Sc2BiLaO6 (P-3m1, #164)
functional: MACE-MPA-0 (machine-learned potential)
incompressibility: 132 GPa

SnSi6C7 (R3m)
functional: PBEsol+D3
hole conductivity effective mass (directional harmonic mean): 0.587 mₑ

NbSSe, ultrathin sheet
functional: PET-OMAD-S (machine-learned potential)
lowest optical-branch frequency at the BZ center (negative for an imaginary mode): 158.1 1/cm

Te (C2/m, #12)
functional: PW91
mean Fermi speed: 5.784 10⁵ m/s

GaIn3Se3S, ultrathin sheet, +1.2% biaxial strain in its plane
functional: DFT (r2SCAN)
electron effective mass: 0.20 mₑ

tetragonal TiSrO3
functional: rigid-ion Morse (force field)
remark: doubtful; without LO-TO splitting
highest-frequency Γ mode without LO–TO splitting: 689 1/cm
measured: TiSrO3 (cubic perovskite, Pm-3m): highest zone-centre phonon 544 cm⁻¹ (single crystal, 300 K, infrared ellipsometry)

WMoS4 (P-6m2, #187)
functional: DFT (LDA)
calculated band gap Eg: 0.86 eV
measured: WMoS4 (alloy, P63/mmc): band gap 1.4 eV (photoluminescence at ambient conditions)

NbTiN2 (C2/m, #12)
functional: DFT (LDA)
lowest optical-branch frequency at the BZ center (negative for an imaginary mode): 67.24 1/cm